[HSE06] LaCoGa3 (I4mm): density of states N(E) averaged over approximately E_F ± 0.2 eV = 0.585 states/eV per atom
[PBE0] ordered InGa0.5Al0.5O3 (P-6m2), under biaxial strain of +2.4% in the (0001) plane: calculated bandgap energy = 3.98 eV
[WC] L12 FePd3 (Pm-3m), at 2.5 GPa: magnetic moment per atom = 1.08 μB per atom [experimental value: FePd3 (Pm-3m) at ambient pressure: saturation moment per atom = 1.09 μB (experimental moment per formula unit)]
[MACE-MPA-0 (machine-learned potential)] Y2Si2O7 (Fd-3m) (remark: without LO-TO splitting): ω_max(Γ) = 738 cm⁻¹
[r2SCAN] RbIn4I5 (I4/m): hole effective mass (harmonic mean over directions) = 0.527 m0
[PBEsol] W2AuPd3 (Pmm2), uniaxial ε_[001] = +2.4%, ε_⊥ = 0: density of states N(E) averaged over approximately E_F ± 0.2 eV = 0.541 states/eV per atom, ΔE vs. the undeformed cell = 11.36 meV per atom, uniaxial stress (tension positive) = 9.587 GPa
[GFN1-xTB (tight binding)] B5N3PAs (Imm2): Hill shear modulus = 204.6 GPa, Young's modulus E in the Hill approximation = 486.4 GPa, polycrystalline Poisson's ratio ν (Hill average) = 0.189, Vickers hardness (empirical model) = 30.89 GPa, longitudinal wave velocity of the polycrystalline aggregate = 11.54 km/s
[r2SCAN] ordered Hf0.5Ti0.5Ge (R-3m): ab-plane ρ × λ = 36.80 10⁻¹⁶ Ω m², ρ × λ parallel to the c axis = 28.66 10⁻¹⁶ Ω m²
[MACE-MPA-0 (machine-learned potential)] ZrSi2-type HfSi2: lowest optical phonon frequency at Γ (imaginary shown as negative) = 98.21 cm⁻¹
[r²SCAN+rVV10] Hf2SnS3Te3 (P3m1): lowest optical phonon frequency at Γ (imaginary shown as negative) = 16.87 cm⁻¹
[PBEsol] K2NaAuF6 (Fm-3m) (remark: doubtful: a missing or small moment may come from starting with too little spin, or none): formation energy = -2.02 eV atom⁻¹
[AM05] Ti3Al5 (Fmm2): density of states N(E) averaged over approximately E_F ± 0.2 eV = 0.935 states/eV per atom
[PBEsol] Au2Al (Fm-3m): density of states N(E) averaged over approximately E_F ± 0.2 eV = 0.331 states/eV per atom, average Fermi velocity = 13.12 10⁵ m/s, Hill shear modulus = 17.36 GPa, Young's modulus E in the Hill approximation = 49.74 GPa, stiffness matrix element C11 = 138.3 GPa, stiffness matrix element C12 = 116.0 GPa
[TASK] Rb2Zn2OSe2 (C2/m): calculated lowest direct bandgap = 3.837 eV
[HSE06] GaB2N2P (I-4m2), at 9 GPa: calculated lowest direct bandgap = 1.941 eV
[PBEsol] Sr2GaO4 (I4/mmm), on the lattice of Sr2AlO4: lowest optical phonon frequency at Γ (imaginary shown as negative) = 122.1 cm⁻¹
[r2SCAN] Lu2S3 (P21/m): calculated bandgap energy = 2.28 eV [experimental value: Lu2S3 (R-3c): band gap = 3.2 eV]
[PBEsol] InGa3AlSb5 (R3m) (remark: without LO-TO splitting): ω_max(Γ) = 315 cm⁻¹
[HSEsol] Al2BiSbTe4 (P2/m): lowest optical phonon frequency at Γ (imaginary shown as negative) = -40.92 cm⁻¹
[r2SCAN] TiAl3-type TaPd3: density of states N(E) averaged over approximately E_F ± 0.2 eV = 0.339 states/eV per atom, average Fermi velocity = 5.589 10⁵ m/s, ħω_p (directional average) = 4.540 eV, free-carrier plasma energy in the ab plane = 4.773 eV, ħω_p,c = 4.034 eV, direction-averaged resistivity scaling figure of merit (ρ_0λ) = 15.04 10⁻¹⁶ Ω m²
[PET-MAD-S 1.6 (machine-learned potential)] NbZn (P21/m): incompressibility = 144 GPa
[PBEsol] ordered Ba0.8Ca0.2Se (R-3m), under +1.12% shear between [0001] and [1-100] (remark: without LO-TO splitting): ω_max(Γ) = 213 cm⁻¹
[LDA] BaSrS2O6 (R-3): formation energy = -2.55 eV atom⁻¹
[LDA] LaIrZn (P-6m2), +2.4% axial strain in the [1-100] direction: volume per atom = 20.8 Å³/atom
[SevenNet-0+D3(BJ) (machine-learned potential)] Sr2TaNbF14 (Pm): elastic-constant Debye temperature T_D = 327.1 K
[LDA] Cu3Au-type ZrIr3: volume per atom = 14.8 Å³/atom [experimental value: volume = 15.29 Å³/atom (diffraction)]
[SevenNet-l3i5 (machine-learned potential)] ZnS (I4/m): formation energy = -0.68 eV atom⁻¹ [experimental value: ZnS (sphalerite, F-43m): formation enthalpy = -202.9 kJ/mol (298 K)]
[PBEsol] CdZn2SeTe2 (I-4m2): effective mass of electrons = 0.07 m0
[PBEsol] Li2In (I4/mmm), in the Mg2In lattice: 300 K lattice-scattering resistivity in the basal plane = 12.21 μΩ cm, phonon resistivity ρ_ph parallel to c at T = 300 K = 27.74 μΩ cm, electron-phonon mass enhancement parameter λ = 0.563, electron mean free path (EMFP) at 300 K = 8.897 nm
[HSE06] Sc3Ni2Zn (P4/mmm), under biaxial strain of -1.2% in the (100) plane (remark: without LO-TO splitting): ω_max(Γ) = 277 cm⁻¹
[HSE12s+SOC] V5MoSi2 (P-4m2): calculated bandgap energy = 0.00 eV
[PBEsol] WO3 (Pbcn) (remark: doubtful: two programs disagree under PBEsol): calculated lowest direct bandgap = 1.397 eV [experimental value: WO3 (P21/c): smallest direct gap = 3.5 eV (direct optical gap, photoelectrochemical)]